Computed values

Pb1 Pt7 (Fm-3m, cubic), with the lattice vectors of Pt7Ge / GGA-PBEsol / bulk modulus 323 GPa
Cd3HgS4 (Amm2), +0.75% biaxial strain in the (010) plane / HSE / volume 27 Å³/atom
Hg1 N3 Na1 O6 (R3, rhombohedral) / GGA-PBEsol (remark: doubtful) / hole mass (harmonic mean over directions) 2.067 m_e
Se1 Te1 Zr1 (P2_1/m, monoclinic), under 2 GPa / r²SCAN+D3(BJ) / lattice constant a 6.323 Å / lattice constant b 3.840 Å / lattice constant c 6.652 Å / density 6.125 g/cm³ / mean distance to the nearest neighbour 2.737 Å / shortest distance from Te to its first shell of neighbours 2.875 Å
Ge3 Ni1 Pt2 Zr3 (P3m1, trigonal), biaxial ε∥ = -0.5%, (11-20) plane / r²SCAN / volume 19 Å³/atom
Mo3 Ni2 Ru3 (P4mm, tetragonal) / LDA / energy of formation 0.0 eV/atom
Ir2 Mg1 O6 (Cmmm, orthorhombic) / LDA (remark: doubtful: it includes the strain energy of another functional's geometry) / energy relative to the P42/mnm order 29.72 meV/atom
In5GaP5Sb (Pmm2) / GFN1-xTB (tight binding) (remark: without LO-TO splitting) / top optical phonon 354 cm-1
As1 C2 Mg1 Nb4 (P-6m2, hexagonal) / GGA-PBEsol / volume 15 Å³/atom
cubic pyrochlore Ca2Ta2O7, uniaxially strained by +0.8% along [111] / r²SCAN / volume 13 Å³/atom; vs lab value: unstrained Ca2Ta2O7 (Fd-3m): volume = 12.67 Å³/atom (diffraction)
Ca1 O3 S1 (P2_1/c, monoclinic) / GW (G₀W₀@PBEsol) / calculated band gap 7.4 eV
Li10 O9 Zn4 (P4_2/nmc, tetragonal), (001)-plane biaxial strain: +1.5%, cell clamped out of plane / PET-OMat-S (machine-learned potential) / energy relative to the unstrained cell 3.042 meV/atom / mean in-plane stress, positive in tension 3.211 GPa
IrCo2RuSi4 (Pmmm) / PET-OMat-S (machine-learned potential) / lowest optical phonon at the zone centre (negative if imaginary) -68.37 cm⁻¹
TaV2Cr4Mo (Pmmm) / WC / density of states within about 0.2 eV of the Fermi level 0.667 states/eV per atom
S1 Se1 Si1 (P2/m, monoclinic) / r²SCAN / volume 19 Å³/atom
Ni1 V1 (P4/mmm, tetragonal) / LDA / density of states within about 0.2 eV of the Fermi level 0.896 states/eV per atom / mean Fermi velocity 3.793 10⁵ m/s